Calculated properties

r2SCAN+D3(BJ) gives ordered Cd0.5Zn0.5Te (space group No. 156) a shear modulus (VRH average) of 18.24 GPa, a VRH Young's modulus of 48.32 GPa, a stiffness matrix element C11 of 69.60 GPa, a stiffness matrix element C12 of 34.72 GPa and a stiffness matrix element C13 of 28.56 GPa.

MACE-MPA-0+D3(BJ) (machine-learned potential) predicts that K2LaScTe4 (space group No. 12) has a shear modulus (VRH average) of 17.43 GPa, a VRH Young's modulus of 43.40 GPa, a ν_H of 0.245, a longitudinal wave velocity of the polycrystalline aggregate of 3.329 km/s, a transverse sound velocity v_t of the polycrystalline aggregate of 1.935 km/s and an elastic Debye temperature θ_D of 196.5 K.

MACE-MPA-0 (machine-learned potential) predicts that Sc3NO3 (space group No. 166) has a shear modulus (VRH average) of 59.12 GPa, a VRH Young's modulus of 157.4 GPa, a stiffness matrix element C11 of 233.7 GPa, a stiffness matrix element C12 of 126.2 GPa, a stiffness matrix element C13 of 105.1 GPa and a stiffness matrix element C33 of 258.6 GPa.

MACE-MPA-0 (machine-learned potential) predicts that LaB12Ge (space group P4/mmm) has a shear modulus (VRH average) of 46.78 GPa, a VRH Young's modulus of 129.7 GPa, a stiffness matrix element C11 of 364.9 GPa, a stiffness matrix element C12 of 105.8 GPa, a stiffness matrix element C13 of 99.83 GPa and a stiffness matrix element C33 of 365.5 GPa.

SevenNet-l3i5 (machine-learned potential) predicts that Hf2AlC3 (space group No. 164) has a shear modulus (VRH average) of 118.0 GPa, a VRH Young's modulus of 293.8 GPa, a stiffness matrix element C11 of 405.8 GPa, a stiffness matrix element C12 of 109.8 GPa, a stiffness matrix element C13 of 86.59 GPa and a stiffness matrix element C33 of 357.4 GPa.

PET-OMat-S (machine-learned potential) gives InSb-I a shear modulus (VRH average) of 16.37 GPa, a VRH Young's modulus of 42.89 GPa, a stiffness matrix element C11 of 50.18 GPa, a stiffness matrix element C12 of 31.24 GPa, a stiffness matrix element C44 of 23.62 GPa and a ν_H of 0.310. Experiment gives it a shear modulus of 22.1 GPa (isotropic average of measured elastic constants), a Young's modulus of 61.9 GPa (zincblende, isotropic polycrystal average), a C11 of 67.2 GPa (single crystal, 298 K, adiabatic), a C12 of 36.5 GPa (single crystal, 298 K, adiabatic), a C44 of 30.2 GPa (cubic ZnS structure) and a Poisson's ratio of 0.298 (isotropic average of measured elastic constants).

SevenNet-0 (machine-learned potential) predicts that Rh (space group No. 225) has a shear modulus (VRH average) of 62.71 GPa, a VRH Young's modulus of 173.8 GPa, a stiffness matrix element C11 of 300.7 GPa, a stiffness matrix element C12 of 228.9 GPa, a stiffness matrix element C44 of 91.04 GPa and a ν_H of 0.386. Measurements on Rh (Fm-3m) find a shear modulus of 153 GPa, a Young's modulus of 378.93 GPa (A1), a C11 of 413 GPa (fcc, 300 K), a C12 of 194 GPa (fcc, 300 K), a C44 of 184 GPa (fcc, 300 K) and a Poisson's ratio of 0.26 (polycrystal, 295 K).

PBE predicts that cubic SrSnO3 (space group Pm-3m) has a shear modulus (VRH average) of 87.69 GPa, a VRH Young's modulus of 218.1 GPa, a stiffness matrix element C11 of 275.1 GPa, a stiffness matrix element C12 of 75.04 GPa and a stiffness matrix element C44 of 80.31 GPa.